2H-LiNbS2 in P6_3/mmc, hexagonal by HSE06@PBE => calculated energy band gap 1.08 eV
zinc-blende GaSb in F-43m, on the lattice of AlSb by HSE06 hybrid DFT => calculated energy band gap 0.21 eV; vs lab value: unstrained GaSb (sphalerite, F-43m): band gap = 0.72 eV (at Γ)
orthorhombic BiAlPAs in Pmm2, orthorhombic by revTPSS => calculated energy band gap 0.00 eV
rhombohedral indium gallium selenide InGaSe2 in R3m, rhombohedral by PBEsol+D3(BJ) => calculated energy band gap 0.39 eV
monoclinic SnSi4Ge5 in Cm, monoclinic by DFT (PBEsol) (remark: doubtful: the gap is so narrow that the bands may be crossed or inverted) => calculated energy band gap 0.05 eV
tetragonal tungsten vanadium silicide WVSi4 in P4/mmm, tetragonal by DFT (PBEsol) => calculated energy band gap 0.00 eV
orthorhombic calcium tin selenide Ca3SnSe4 in Pmmm, orthorhombic by r2SCAN meta-GGA => calculated energy band gap 1.37 eV
tetragonal titanium disulfide (TiS2) in I-42d, tetragonal, at 1.5 GPa by GFN1-xTB (tight binding) (remark: doubtful: it relaxed to a cell whose proportions differ from the given one's by over 8%) => calculated energy band gap 1.20 eV; vs lab value: TiS2 (P-3m1): band gap = 0.3 eV (give or take 0.1, an indirect gap, at an unstated temperature, by angle-resolved photoemission, on a nearly stoichiometric sample)
tetragonal HfTiSi2O8 in I-4m2, tetragonal by HSE06 hybrid DFT => calculated energy band gap 4.14 eV
Cd5HgS3Se3 in Cm, +1% biaxial strain in the (001) plane by HSE06@PBE => calculated energy band gap 1.38 eV
monoclinic Pb3Si3N8 in Pm, monoclinic, in the Ge3Si3N8 lattice by HSE06 hybrid DFT => calculated energy band gap 1.78 eV
orthorhombic Sr-Pb compound SrPb in Cmcm, orthorhombic by r2SCAN meta-GGA => calculated energy band gap 0.00 eV